{"formula": "orthorhombic cadmium diphosphide", "case": "+2% biaxial strain in the (100) plane", "experimental value": "unstrained CdP2 (Pna21): volume = 23.07 Å³/atom (diffraction)", "xc": "PBEsol", "volume [Å³ per atom]": 23.4}
{"formula": "L12 ScGa3", "sg": "No. 221", "xc": "PBEsol", "formation energy [eV per atom]": -0.55}
{"formula": "BeMn2Se2Te", "sg": "No. 156", "xc": "r2SCAN", "remark": "not the ground state", "net magnetic moment [μB per atom]": 1.67}
{"formula": "LaO2", "sg": "Fm-3m", "xc": "HSEsol", "volume [Å³ per atom]": 15.2}
{"formula": "Cd5Hg3S8", "sg": "No. 156", "case": "+1.6% biaxial strain in the (11-20) plane, other dimensions held", "xc": "r2SCAN", "mean distance to the nearest neighbour [Å]": 2.580, "shortest distance from Hg to its first shell of neighbours [Å]": 2.591, "longest distance from Hg to its first shell of neighbours [Å]": 2.606}
{"formula": "SrTiV2O8", "sg": "No. 164", "case": "started as P-3", "xc": "HSE06", "formation energy [eV per atom]": -2.86}
{"formula": "Y2Pt6B", "sg": "No. 225", "xc": "r2SCAN", "remark": "doubtful: the cell is unstable against strain in DFT", "elastic constant C11 [GPa]": 213.1, "elastic constant C12 [GPa]": 178.6, "elastic constant C44 [GPa]": -73.39}
{"formula": "C5H10CdN4O4S2", "sg": "No. 19", "case": "at 2 GPa", "xc": "rVV10", "remark": "doubtful: two programs disagree under rVV10", "hole mass (harmonic mean over directions) [m_e]": 6.388}
{"formula": "PtNb2S6", "sg": "C2/m", "case": "-1.2% biaxial strain in the (001) plane", "xc": "r2SCAN+D3(BJ)", "volume [Å³ per atom]": 18.8}
{"formula": "Cd3ZnHg2O6", "sg": "C2/m", "case": "C2/m order with 33% unlike pairs", "xc": "r2SCANh", "remark": "doubtful: it includes the strain energy of another functional's geometry", "energy relative to the C2/m order with 67% unlike pairs [meV/atom]": -15.67}
{"formula": "Au2SnBi", "sg": "No. 51", "xc": "PBEsol", "remark": "doubtful", "density of states within about 0.4 eV of the Fermi level [states/eV per atom]": 0.393}
{"formula": "YIr2Ge2", "sg": "No. 129", "xc": "r2SCAN", "formation energy [eV per atom]": -0.84}
{"formula": "Co4CO", "sg": "Fdd2", "case": "on the lattice of Co4CN", "xc": "PBEsol", "density of states within about 0.4 eV of the Fermi level [states/eV per atom]": 1.194, "spin polarisation near the Fermi level [%]": -9.53, "largest spin moment on one atom [μB]": 0.479}
{"formula": "BaRu2Ga5", "sg": "No. 71", "case": "-0.5% biaxial strain in the (001) plane", "xc": "MACE-MPA-0 (machine-learned potential)", "volume [Å³ per atom]": 20.6}
{"formula": "CdGeS2", "sg": "No. 123", "case": "on the lattice of MgGeS2", "xc": "GAM", "bulk modulus [GPa]": 83}
{"formula": "Au4Zn2Al", "sg": "I4/mmm", "xc": "r2SCAN", "formation energy [eV per atom]": -0.24}
{"formula": "Ag4MoTe4", "sg": "No. 121", "xc": "r2SCAN", "formation energy [eV per atom]": 0.01}
{"formula": "MnFe2PdNi2", "sg": "No. 47", "xc": "PBEsol", "volume [Å³ per atom]": 11.6}
{"formula": "B1 zinc oxide", "case": "-0.5% uniaxial strain along [111]", "experimental value": "unstrained ZnO (wurtzite, P63mc): electron mass = 0.275 m_e (6 K, cyclotron resonance)", "xc": "PBEsol+D3(BJ)", "mean electron effective mass [electron masses]": 0.19}
{"formula": "MgHg2SSe2", "sg": "No. 36", "xc": "LDA", "volume [Å³ per atom]": 26.1}
{"formula": "MgCd3S2Se2", "sg": "No. 166", "xc": "HSE06", "computed band gap [eV]": 0.85}
{"formula": "BiAs2Te3", "sg": "No. 164", "case": "+3.6% shear strain between [1-100] and [0001]", "xc": "r2SCAN+D3(BJ)", "energy relative to the unstrained cell [meV/atom]": 3.818, "shear stress [GPa]": 1.166}
{"formula": "Pb2CdSnS4", "sg": "No. 166", "case": "on the lattice of Pb2CdSnSe4", "xc": "HSE06", "computed band gap [eV]": 1.06}
{"formula": "LiScNbCoCu2Al3", "sg": "No. 6", "xc": "HSE06", "computed band gap [eV]": 0.00}
{"formula": "CdHgOTe", "sg": "No. 81", "case": "+0.75% biaxial strain in the (001) plane", "xc": "r2SCAN", "energy relative to the unstrained cell [meV/atom]": 0.239, "mean in-plane stress, positive in tension [GPa]": 0.232}
{"formula": "CClN", "sg": "No. 129", "experimental value": "CClN (Pmmn): volume = 21.63 Å³/atom (diffraction)", "xc": "HSE06+D3", "volume [Å³ per atom]": 22.4}
{"formula": "PbN3I", "sg": "P21/m", "xc": "LDA", "remark": "doubtful: it includes the strain energy of another functional's geometry", "formation energy [eV per atom]": -0.11}
{"formula": "BaAl2TiO6", "sg": "No. 155", "xc": "MACE-MPA-0 (machine-learned potential)", "lowest optical phonon at the zone centre (negative if imaginary) [cm⁻¹]": -340.6}
{"formula": "Na2AgAuSe2", "sg": "P-6m2", "case": "on the lattice of Na2AgAuTe2", "xc": "HSE06", "computed band gap [eV]": 0.00}
{"formula": "V4Mo3Ni", "sg": "No. 123", "xc": "optB86b-vdW+SOC", "net magnetic moment [μB per atom]": 0.08}
{"formula": "TiVPt2Se8", "sg": "No. 10", "xc": "r2SCAN+rVV10", "computed band gap [eV]": 0.00}
{"formula": "PtSiCSn", "sg": "No. 25", "xc": "HSE06", "density of states within about 0.2 eV of the Fermi level [states/eV per atom]": 0.226}